With MACE-MPA-0 (machine-learned potential), we obtain for La4Hf3ZrO14 (R-3m) a bulk modulus K of 170 GPa. Calculations on Ti4N4SO (Cm) with MACE-MPA-0+D3(BJ) (machine-learned potential) yield a bulk modulus K of 26 GPa. With PET-MAD-S 1.6 (machine-learned potential), we obtain for In2GaB3N3P3 (P31m) a bulk modulus K of 145 GPa. With SevenNet-l3i5 (machine-learned potential), we obtain for ordered MgSn0.25Si0.25Ge0.5O3 (P1, #1) a bulk modulus K of 108 GPa. Calculations on Ga2Al4As3Sb3 (Pm) with r²SCAN+D3(BJ) yield a bulk modulus K of 66 GPa. Calculations on TiPd3Si3Ge (Pm, #6) with PET-OMAD-S (machine-learned potential) yield a bulk modulus K of 143 GPa. Calculations on ordered GaSb0.25As0.75 (P-43m, #215) with r2SCAN yield a bulk modulus K of 67 GPa. With MACE-MPA-0 (machine-learned potential), we obtain for Mo2WO9 (P-3m1) a bulk modulus K of 195 GPa. With MACE-MPA-0 (machine-learned potential), we obtain for VCoCu (I4mm, #107) a bulk modulus K of 164 GPa. With PET-MAD-S 1.6 (machine-learned potential), we obtain for InAl2PAs2 (I-4m2, #119) a bulk modulus K of 67 GPa. With WC, we obtain for ordered Sn0.375Si0.625 (P-43m, #215) a bulk modulus K of 67 GPa. With MACE-MPA-0 (machine-learned potential), we obtain for ordered CsCdI2.5Br0.5 (I4/mmm, #139) a bulk modulus K of 20 GPa. With Stillinger-Weber (force field), we obtain for ordered Zn0.25Cd0.75S (P-43m, #215) a bulk modulus K of 65 GPa. With PET-OMat-S+D3(BJ) (machine-learned potential), we obtain for Ga5Sb3PAs (P1) a bulk modulus K of 58 GPa. Calculations on Sb6Se2Te7 (C2/m, #12) with PET-OMat-S+D3(BJ) (machine-learned potential) yield a bulk modulus K of 33 GPa. With r2SCAN, we obtain for Cu2O (Pn-3m) a bulk modulus K of 127 GPa. Measurements on it find a bulk modulus of 114.4 GPa (cubic cuprite-type).